DFT results

Calculations on the (100) face of Sr-Ag-Zn-In compound SrAgZn2In (No. 44) (4.3 Å film) with optPBE-vdW (remark: doubtful: it includes the strain energy of another functional's geometry) yield a surface energy σ of 0.75 J m⁻².

With DFT (PBEsol), we obtain for the neutral point defect Sn_i in C5GeSi4Sn2 (No. 3) (48-atom cell, from the pure elements) an E_f of 5.53 eV.

With HSEsol, we obtain for the Mg-Sn-Bi compound MgSnBi2 (No. 122) a computed band gap Eg of 0.00 eV.

With r2SCAN+D3(BJ)-ATM, we obtain for the Ca-Mg-La compound CaMgLa2 (No. 123) an average DOS within approximately ±0.2 eV of the Fermi level of 0.907 states/eV per atom and a ⟨vF⟩ of 2.781 10⁵ m/s.

Calculations on the neutral point defect Sb_Au in gold silver antimonide (AuAgSb) (No. 216) (24-atom cell) with DFT (PBEsol) yield an average DOS within approximately ±0.4 eV of the Fermi level of 0.344 states/eV per atom.

With HSE06 hybrid DFT, we obtain for PbSnSe2 (R-3m) a computed minimum direct band gap of 0.214 eV.

Calculations on AsSCl (P3m1) with rVV10 yield a K0 of 33 GPa.

Calculations on a sheet of MoSSe (Pmmn) (1 layer) with r2SCAN+D3(BJ)-ATM yield a computed band gap Eg of 1.64 eV. Experimentally, MoSSe (Janus 1H monolayer, P3m1) has an optical gap of 1.75 eV (monolayer, 77 K, photoluminescence).